With DFT (PBEsol), we obtain for a neutral As monovacancy (site 3 of 4) in a sheet of As2 S3 (supercell size: 20 atoms) (remark: doubtful) a vacuum work function of 5.0 eV.
Calculations on Cd1 Te2 Zn1 (space group P-4m2) with bond-order (force field) yield a volume of 31 Å³/atom.
With HSEsol, we obtain for GaIn3N4 (space group P-43m) a calculated largest energy gap near the Fermi level of 0.762 eV and a calculated HOMO-LUMO energy gap ΔE_HL of 0.762 eV.
Calculations on O4 Si1 Sn1 (space group P21) with HSE06@PBE yield a calculated largest energy gap near the Fermi level of 4.252 eV and a calculated HOMO-LUMO energy gap ΔE_HL of 4.252 eV.
Calculations on WMoTe4 (space group Pmn21) with DFT (r2SCAN) yield a DOS within ~0.4 eV of E_F of 0.281 states/eV per atom.
With PET-OMat-S (machine-learned potential), we obtain for NaLiSe (space group F-43m) a shear modulus (VRH average) of 9.96 GPa, an aggregate Young's modulus Y (VRH) of 26.65 GPa, a C11 of 49.69 GPa, a C12 of 16.14 GPa and a C44 of 6.93 GPa.
With DFT (PBE), we obtain for Sn on the Al site (next to 8 Rh) in Al5 Ir1 Rh4 (space group P4/m) (1 in every 15 substituted) (remark: doubtful) a DOS within ~0.4 eV of E_F of 0.349 states/eV per atom.
With PET-MAD-S 1.6 (machine-learned potential), we obtain for Cd4H5F3 (space group P-43m) a volume of 12 Å³/atom.
Calculations on a neutral Si monovacancy (next to 3 Mo, 5 Si and 2 W) in Mo1 Si6 W2 (space group Fmmm) (supercell size: 27 atoms) with LAK yield a DOS within ~0.4 eV of E_F of 0.324 states/eV per atom.
Calculations on δ-GaSe (space group P63mc) with DFT-LDA yield a calculated VBM–CBM gap of 0.6 eV. When GaSe (P63mc) is measured, the band gap is 3.0 eV (film, 2 layers, 77 K, scanning tunnelling spectroscopy).
With DFT (PBE), we obtain for Co6 Mg1 P4 (space group P-6m2) a lattice parameter along the a axis of 6.563 Å, a cell parameter along the c axis of 3.357 Å, a crystal density of 6.654 g/cc, an average nearest-neighbor distance of 2.277 Å and a Mg–neighbour distance averaged over the 12 closest atoms of 2.763 Å. In experiments on it, a = 6.609, c = 3.38 Å (diffraction).
Calculations on the (100) surface plane of O4 Sc1 Ta1 (space group Cmmm) (film 6.7 angstroms in thickness) with DFT (PBEsol) yield an average nearest-neighbor distance of 1.886 Å, a film thickness t from the outermost nuclear positions of 6.439 Å and a shortest interatomic contact of 1.777 Å.
With DFT (PBEsol), we obtain for Ga6 N5 P1 (space group P3m1) a DOS within ~0.4 eV of E_F of 0.059 states/eV per atom.
Calculations on Nb on the Zr site in Ba1 O3 Zr1 (space group Cmmm) (+1.2% equibiaxial strain parallel to (110), Nb doping level 25%) with LAK yield a calculated largest energy gap near the Fermi level of 3.221 eV and a calculated HOMO-LUMO energy gap ΔE_HL of 0.000 eV. As measured, undoped Ba1 O3 Zr1 (cubic perovskite, Pm-3m) has a band gap of 5.3 eV.
Calculations on a neutral Na vacancy (10-fold site) in Na4MnN2S (space group P4/mmm) (32-atom cell) with DFT (PBEsol) (remark: doubtful) yield a total magnetization of the cell of 0.551 Bohr magnetons.
Calculations on an isolated sheet of Ge1 Sb2 Se1 Te3 (space group R3m) (1L) with r²SCAN+rVV10 (remark: doubtful: it includes the strain energy of another functional's geometry) yield a formation energy per atom of 0.0 eV/atom.
Calculations on the (0001) surface plane of dhcp Co (space group P63/mmc) (film 13.9 angstroms in thickness) with DFT-LDA yield a vacuum work function of 5.4 eV. Experiment gives Co (hcp, P63/mmc) a work function of 5.1 eV ((0001) face, 300 K, photoemission).
With DFT (PBE), we obtain for a neutral O monovacancy (site 3 of 3) in Ba1 O6 Pb1 Ti2 (space group Imm2) (30-atom simulation cell, with respect to the elemental phases) a ΔE_f of 5.1 eV.
Calculations on the (001) surface plane of Pb2 Se1 Te1 (space group P-1) (film 7.3 angstroms in thickness) with DFT (PBEsol) yield an electron affinity χ of 3.9 eV.
Calculations on a neutral Se monovacancy (next to 3 Ga) in Ga1 In1 Se1 Te1 (space group P3m1) (32-atom simulation cell, with respect to the elemental phases) with PBE+D3 (remark: doubtful: it includes the strain energy of another functional's geometry) yield a ΔE_f of 2.8 eV.
With DFT (PBEsol), we obtain for BiSi15 (space group P-1) (close pair) a pair binding energy (negative = bound) of 0.060 eV.
With DFT (PBE), we obtain for C15 CaAl2 (space group Fd-3m) a lattice parameter along the a axis of 8.011 Å. As measured, CaAl2 (Fd-3m) has a = 8.02 Å (C15 Laves).
Calculations on Mo1 S2 Te2 Ti1 (space group P-6m2) with PBE+D3(BJ) yield a DOS within ~0.4 eV of E_F of 0.607 states/eV per atom, a near-E_F spin polarization of 10.95 % and a maximum atom-resolved spin moment of 0.204 Bohr magnetons.
Calculations on In substituting for Mo (site 1 of 4) in Mo4S4Se3Te (space group P3m1) (1 in 12) with PBE+D3(BJ) (remark: doubtful) yield a total magnetization of the cell of 0.238 Bohr magnetons and a maximum atom-resolved spin moment of 0.037 Bohr magnetons.